First-principles data

With r²SCAN, we obtain for monoclinic Ba6Sc2Al4O15 [P2/c, No. 13] (remark: without LO-TO splitting) a highest-frequency Γ mode without LO–TO splitting of 894 cm⁻¹.

With r²SCAN, we obtain for tetragonal MgPd14Sb [P4/mmm, No. 123] an average volume per atom of 15.3 Å³/atom.

With r²SCAN, we obtain for triclinic bismuth tantalate (BiTaO4) [P-1, No. 2] a calculated energy gap of 3.35 eV. When it is measured, the band gap is 2.77 eV (powder, UV-visible diffuse reflectance).

Calculations on La12Mn3Al4Se28 [P1] with r²SCAN (remark: the magnetic order is undecided) yield a maximum on-site magnetic moment of 4.30 μ_B, a J_s of 0.03 T and a ferromagnetic stabilization energy relative to the lowest competing magnetic order of -12 meV per magnetic atom.

Calculations on diopside-type CaMgGe2O6 with r²SCAN yield a shear modulus G of 59 GPa and an elastic modulus of 148 GPa.

With HSE06, we obtain for rhombohedral Ba3NiO4 [R-3c, No. 167] (remark: the magnetic order is undecided) a maximum on-site magnetic moment of 1.49 μ_B, a J_s of 0.00 T and a ferromagnetic stabilization energy relative to the lowest competing magnetic order of 0.0 meV per magnetic atom.

With r2SCANh, we obtain for trigonal Ca7Ti8SnTe8O48 [P312, No. 149] a density ρ of 4.62 g cm⁻³ and a formation energy ΔE_cp relative to the most competing phases of 35 meV/atom.

Calculations on A15 Ta3Sb(111) with r²SCAN yield a surface energy of 2.16 J m⁻².

With HSE06, we obtain for cubic In3AlP4 [P-43m, No. 215] a N_v*K* for holes (HSE06) of 2.6, a m_h* in the lightest direction (HSE06) of 0.68 m₀, a HSE06 hole effective mass along the heaviest direction of 0.68 m₀, a minimum same-k energy spacing between the topmost valence band and the next near the valence band maximum in HSE06 of 0.00 eV, an assured hole Fermi surface complexity factor (HSE06) of 2.6 and an assured valence-band density of states effective mass at the HSE06 level of 1.28 m₀.

With optB86b-vdW, we obtain for tetragonal MgTlAs(001) [P4/nmm, No. 129] a VBM depth below vacuum of 3.54 eV.

With r2SCAN+rVV10, we obtain for tetragonal Tl2MgSiSe4 [I-42m, No. 121] an average volume per atom of 26.2 Å³/atom.

With r²SCAN, we obtain for YAG (Y3Al5O12) [Ia-3d] a magnetic moment per atom of 0.00 μ_B/atom.